Computed values

r2SCAN+D3(BJ) predicts that Cu_Zn in ZnAg3 [P6_3/mmc] (25% Cu-doped) has a near-Fermi-level density of states (DOS, window half-width ≈ 0.4 eV) of 0.281 states/eV per atom.
PET-OMAD-S (machine-learned potential) predicts that H_i^{0} in Ba2LaCu2TaO8 [P4/mmm] (28-atom host supercell, chemical potentials taken from the elemental phases) has an E_form of 2.89 eV.
optB88-vdW gives Pt3Hg [Pm-3m] a near-Fermi-level density of states (DOS, window half-width ≈ 0.2 eV) of 1.012 states/eV per atom and an avg. Fermi velocity vF of 3.774 10⁵ m/s.
GGA-PBE predicts that the (0001) surface of NbCo3 [P63/mmc] (8.3 Å film) has a work function φ of 4.95 eV.
GGA-PBE predicts that V_N^{0} in GaAlNAs [R3m] (28-atom host supercell, chemical potentials taken from the elemental phases) (remark: doubtful: it includes the strain energy of another functional's geometry) has an E_form of 0.30 eV.
optB88-vdW gives a neutral Se vacancy in Ti2S3Se [P3m1] (24-atom cell) (remark: doubtful) a near-Fermi-level density of states (DOS, window half-width ≈ 0.4 eV) of 0.428 states/eV per atom.
GGA-PBE gives Co4Mn3WP4 [Pm] a mean atomic volume of 11.6 Å3/atom.
PET-OMAD-S (machine-learned potential) gives YScIn2N4 [C2/m] a mean atomic volume of 12.6 Å3/atom.
RPBE gives the Sc2AlN3(0 1 0) surface [C2/c] (thickness t = 13.9 Å) an ionisation energy of 3.58 eV.
r2SCAN+rVV10 gives hexagonal disilver oxide [P-3m1] a ΔEf of -0.08 eV per atom. In experiments on Ag2O (Pn-3m), the formation enthalpy is -31 kJ/mol (298 K, Kubaschewski thermochemical tables).
GGA-PBE gives a (11-20) film of strontium digermanide (SrGe2) (roughly 8 Å in thickness, outermost Sr sites occupied by Ca) an avg. NN distance rNN of 2.781 Å, a thickness between the outermost atoms of 6.736 Å and a substituent–host NN distance in the slab of 3.247 Å.
GGA-PBE predicts that Ga3Al3P5As [P1] has a length of lattice vector a of 3.922 Å, a cell length b of 6.786 Å and a unit cell dimension c of 10.37 Å.
GGA-PBE predicts that ordered GaP0.5Sb0.5 [P3m1] has a ΔEf of -0.20 eV per atom.
rSCAN gives Co_Ni^{0} in Ru2CoNiAl4 [R-3m] (32-atom host supercell, chemical potentials taken from the elemental phases) (remark: doubtful: it includes the strain energy of another functional's geometry) an E_form of 0.42 eV.
r²SCAN predicts that P_O (site 6 of 6) in ordered In0.5Ga1.5O3 [Cm] (substituted fraction x = 1/18) has a total spin magnetic moment of the cell of 1 μ_B and a max. atomic spin moment ms of 0.360 μ_B.
r²SCAN gives S_B in Th3B2C3 [P2/m] (substituted fraction x = 1/8) a near-Fermi-level density of states (DOS, window half-width ≈ 0.4 eV) of 0.288 states/eV per atom.
GGA-PBEsol predicts that Al_Zn in BeZnO2 [P3m1] (substituted fraction x = 1/9) (remark: doubtful: it includes the strain energy of another functional's geometry) has a substitution energy of -1.90 eV.
GGA-PBE predicts that As substituting for Se in LaCuOSe [P4/nmm] (1 in 8) has a substitution energy of 1.10 eV.
GGA-PBEsol predicts that the NaAgCo2O4(0 1 0) surface [C2/m] (thickness t = 4.3 Å) has an avg. NN distance rNN of 1.928 Å, a film thickness measured between the outermost atomic centers of 3.456 Å and a minimum nearest-neighbour distance of 1.823 Å.
PET-MAD-S 1.6 (machine-learned potential) predicts that MoSi4C5 [P3m1] has a bulk modulus of 206 GPa.
MEAM (force field) gives PtNi6 [C2/m] a bulk modulus of 198 GPa.
r²SCAN predicts that a neutral N vacancy (next to 1 Nb, 3 Ta and 1 V) in Ta3Nb2VN6 [P3] (36-atom cell, from the pure elements) (remark: doubtful: it includes the strain energy of another functional's geometry) has an E_form of 3.41 eV.
r²SCAN predicts that the bcc elemental chromium(0 0 1) surface (thickness t = 9.9 Å) (remark: doubtful) has a work function φ of 4.02 eV. Experiment gives Cr (bcc, Im-3m) a work function of 4.6 eV.
GGA-PBEsol gives the theta-aluminum(III) oxide(1 0 0) surface [C2/m] (thickness t = 5.7 Å) a conduction band minimum below the vacuum level of 2.75 eV. As measured, Al2O3 (phase not stated) has an electron affinity of 1.92 eV.
HSE06@PBE gives the NbNO(1 1 0) surface [I4_1md] (thickness t = 5.6 Å) a conduction band minimum below the vacuum level of 3.84 eV.
PET-MAD-S 1.6 (machine-learned potential) gives TaWC2 [C2/m] a mean atomic volume of 10.8 Å3/atom.
SevenNet-0 (machine-learned potential) predicts that ordered Mg0.5Zn0.5SiO3 [I222] has a mean atomic volume of 14.4 Å3/atom.
GGA-PBEsol predicts that the α-cristobalite silicon(IV) oxide(0 0 1) surface [P4_32_12] (thickness t = 5.3 Å) has a conduction band minimum below the vacuum level of 4.63 eV. As measured, SiO2 (phase not stated) has an electron affinity of 0.9 eV.
PET-OMAD-S (machine-learned potential) predicts that ScInNb2S4Se4 [Cm] (remark: doubtful: it includes the strain energy of another functional's geometry) has a ΔEf of -0.90 eV per atom.
r²SCAN gives the TiNbO4(0 1 0) surface [Cmmm] (thickness t = 6.8 Å) (remark: doubtful: it includes the strain energy of another functional's geometry) a specific surface energy of 0.71 J/m^2.
GGA-PBE gives RbCuTe [P4/nmm] (under +1% of biaxial strain in the (001) plane) a length of lattice vector a of 4.769 Å and a unit cell dimension c of 8.065 Å.
GGA-PBE gives ordered Cd0.5Mg0.5Mo0.5W0.5O4 [P2] a theoretical density of 6.233 g/cm^3, an avg. NN distance rNN of 1.892 Å, a length of lattice vector a of 4.903 Å, a cell length b of 5.876 Å, a unit cell dimension c of 5.035 Å and a β (conventional cell) of 90.94 °.